{"compound": "ZrPt2S2Se4", "space_group": "Cm", "method": "PET-OMAD-S+D3(BJ) (machine-learned potential)", "remark": "without LO-TO splitting", "top optical phonon [cm-1]": 355}
{"compound": "AgAuCaGe₂", "space_group": "I4̄m2", "method": "DFT-PBEsol", "density of states within about 0.2 eV of the Fermi level [states/eV per atom]": 0.293, "shear modulus (Hill average) [GPa]": 28.82, "Young's modulus (Hill average) [GPa]": 77.39, "elastic constant C11 [GPa]": 127.6, "elastic constant C12 [GPa]": 36.52, "elastic constant C13 [GPa]": 70.72}
{"compound": "Ta3Nb2Bi", "space_group": "Cmmm", "method": "SevenNet-l3i5 (machine-learned potential)", "remark": "doubtful: it relaxed to a cell whose proportions differ from the given one's by over 8%", "volume [Å³/atom]": 19.3}
{"compound": "AlAuNiZr", "space_group": "P6̄m2", "method": "EAM (force field)", "elastic constant C11 [GPa]": 110.1, "elastic constant C12 [GPa]": 110.0, "elastic constant C13 [GPa]": 87.59, "elastic constant C33 [GPa]": 183.1, "elastic constant C44 [GPa]": 23.54}
{"compound": "BaMgCu2P2", "space_group": "P-3m1", "system": "-1% biaxial strain in the (11-20) plane", "method": "DFT-HSE06", "volume [Å³/atom]": 18.6}
{"compound": "ordered TaMo₀.₅W₁.₅", "space_group": "Cmmm", "method": "DFT-PBEsol", "remark": "without LO-TO splitting", "top optical phonon [cm-1]": 242}
{"compound": "chalcopyrite AlCuSe₂", "space_group": "I4̄2d", "method": "PET-OMat-S (machine-learned potential)", "remark": "without LO-TO splitting", "top optical phonon [cm-1]": 351}
{"compound": "NiAl4Sn", "space_group": "P4/mmm", "method": "LAK", "density of states within about 0.2 eV of the Fermi level [states/eV per atom]": 0.308}
{"compound": "CaF₂", "space_group": "Fm3̄m", "system": "-1.5% uniaxial strain along [110]", "expt.": "unstrained CaF2 (Fm-3m): band gap = 12.0 eV (298 K)", "method": "mTASK", "calculated band gap [eV]": 11.28}
{"compound": "delafossite CoPdO₂", "expt.": "band gap = 0 eV (delafossite, metallic, no gap)", "method": "mTASK", "calculated band gap [eV]": 0.00}
{"compound": "GaAlTeS", "space_group": "P3m1", "system": "-1.6% biaxial strain in the (0001) plane", "method": "r2SCAN+D3(BJ)", "energy relative to the unstrained cell [meV/atom]": 5.063, "mean in-plane stress, positive in tension [GPa]": -1.967}
{"compound": "ordered TlI₀.₅Cl₀.₅", "space_group": "Amm2", "method": "LDA (VWN)", "mean electron mass [m_e]": 0.42}
{"compound": "Ti₂Si₃C₅", "space_group": "I4̄m2", "method": "MACE-MPA-0 (machine-learned potential)", "elastic constant C44 [GPa]": 77.94, "Poisson's ratio (Hill average)": 0.323, "longitudinal speed of sound in a polycrystal [km/s]": 8.758, "transverse speed of sound in a polycrystal [km/s]": 4.474, "elastic Debye temperature [K]": 659.7}
{"compound": "PdAuCu2", "space_group": "R3m", "method": "DFT-PBEsol", "volume [Å³/atom]": 13.8}
{"compound": "MgZn4Se5", "space_group": "I-4", "method": "DFT-r2SCAN", "static permittivity": 8.9}
{"compound": "Hf₂CN", "space_group": "P6₃/mmc", "method": "DFT-r2SCAN", "phonon-limited resistivity at 300 K [μΩ cm]": 36.0}